Crystal  Symmetry  System  Functional  Remark  Result  lab value
6H-BaRuO3  P63/mmc  -  r2SCAN  -  shear elastic modulus 62 GPa; E-modulus 163 GPa  -
rhombohedral Ba₃(AsO₄)₂  R3̄m, rhombohedral  -  HSE06  -  calculated direct band gap 6.54 eV; ρ 5.55 g cm⁻³; decomposition energy (negative if stable) -152 meV per atom  density = 5.6 g/cm³ (trigonal)
KTl2Pt2Ir3Te10  C2/m  -  r2SCAN  -  formation enthalpy -0.41 eV per atom  -
orthorhombic Ca₃BC₁₇  Amm2, orthorhombic  -  r2SCAN  -  bulk modulus B0 163 GPa  -
hexagonal Ir₃Sn₂Bi  P6̄2m, hexagonal  -  r2SCAN  -  minimum eigenvalue of the electron-phonon resistivity tensor ρe-ph at 300 K 4.75 micro-ohm cm; ratio of the resistivity along the least conductive direction to that along the most conductive 8.60; phonon contribution to the resistivity at 77 K (Ziman formula, r2SCAN meta-GGA) 2.24 micro-ohm cm; temperature coefficient of the phonon-limited resistivity at 300 K in r2SCAN 0.348 % per K; Drude momentum relaxation time at T = 300 K calculated with r²SCAN 19.3 fs; intraband plasma energy at the r2SCAN level 4.68 eV  -
rhombohedral CdInAsS  R3m, rhombohedral  -  HSE06+D3  -  calculated direct band gap 1.00 eV; ρ 5.34 g cm⁻³; decomposition energy (negative if stable) 22 meV per atom  -
trigonal LiCu₂Si₃P₃S₃  P31m, trigonal  -  r2SCAN  -  formation enthalpy -0.54 eV per atom  -
zinc-blende InAs  F-43m  -  r²SCAN+rVV10  -  shear elastic modulus 29 GPa; E-modulus 74 GPa  shear modulus = 28 GPa, Young's modulus = 76 GPa (polycrystal)
hexagonal Rb₃BSe₃  P6₃/m, hexagonal  (112̄2) facet  r2SCAN  -  surface formation energy 0.20 J m-2  -
orthorhombic AlSbO₄  Cmmm, orthorhombic  temperature: 300  HSE06  -  largest principal value of the lattice thermal conductivity tensor at 300 K (HSE06, phonon BTE) 58.29 W/m-K; Tr(κL)/3 of the isotope-pure crystal at 300 K from the phonon Boltzmann equation with HSE06 43.75 W/m-K; 4ph share of the total scattering rate of heat-carrying phonons at 300 K (HSE06 phonon BTE) 2.6 %; mean free path above which phonons carry half of the heat at 300 K (Boltzmann transport, HSE06) 70.4 nm; aa component of the lattice thermal conductivity tensor at 300 K (phonon Boltzmann equation, DFT-HSE06) 26.15 W/m-K; BTE-calculated LTC along the b axis at 300 K using HSE06 45.44 W/m-K  -
V3(O2)F13  P-1  -  BSE on r²SCAN  -  linear dichroism in O K-edge XAS 10.78 Mb; redshift of the first oxygen K-edge peak from the conduction band onset by the Bethe-Salpeter equation 3.8 eV  -
triclinic HgCd₃Sb₃As₂P₃  P1, triclinic  (010) facet  r2SCAN  -  surface formation energy 0.49 J m-2  -
MoAs2Te2  P3m1  temperature: 300  r²SCAN+rVV10  -  r2SCAN BTE lattice thermal conductivity along c at 300 K 0.44 W/m-K  -
monoclinic LiPd₄O₅  P2/m, monoclinic  -  r2SCAN  -  formation enthalpy -0.85 eV per atom  -
monoclinic Co₂Mn₇N₉  C2/m, monoclinic  -  r2SCAN  -  average volume per atom 8.8 A^3/atom  -
cubic LiSc₃O₃  Pm3̄m, cubic  -  r2SCAN  -  formation enthalpy -2.66 eV per atom  -
monoclinic BiNiO₃  P2₁/c, monoclinic  -  r2SCAN  -  maximum local moment m_max 1.61 μ_B; magnetisation μ0M 0.00 T; E(lowest non-FM order) − E(FM) -29 meV per magnetic atom  BiNiO3 (P-1): ordered moment = 1.76 μB (for Ni, 5 K, neutron powder diffraction)
chalcopyrite AgAlTe₂  -  temperature: 300  Boltzmann equation in r²SCAN+rVV10  -  Tr(κL)/3 at 300 K from DFT (r2SCAN) and the Boltzmann transport equation 1.50 W/m-K; minimum principal component of κph(300 K) from the BTE at the r²SCAN level 1.43 W/m-K; κL anisotropy (max/min) at 300 K from the r²SCAN phonon BTE 1.08; average phonon linewidth-to-frequency ratio at 300 K from the Boltzmann transport equation with r2SCAN 2.72 %; off-diagonal fraction κOD/κL at 300 K (BTE, r2SCAN) 5.67 %  -
rhombohedral CsFeF₆  R3̄, rhombohedral  -  HSE06  -  calculated band-gap energy 4.26 eV  -
hexagonal ScMn₆Si₆  P6/mmm, hexagonal  -  r2SCAN  -  formation enthalpy -0.42 eV per atom  -
orthorhombic YFeO3  Pnma  (121) surface  r²SCAN+U  -  ionization potential (IP) 6.02 eV  -
rhombohedral K₃SbSeS₃  R3c, rhombohedral  -  r²SCAN+rVV10  -  shear elastic modulus 6 GPa; E-modulus 17 GPa  -
orthorhombic SmReCo  Cmcm, orthorhombic  -  r2SCAN  -  bulk modulus B0 138 GPa  -
Mg3VO2N2  R-3m  -  r2SCAN  the magnetic order is undecided  maximum local moment m_max 0.86 μ_B; magnetisation μ0M 0.16 T; unsigned degree of spin polarisation at EF 100 %; E(lowest non-FM order) − E(FM) 0.0 meV per magnetic atom  -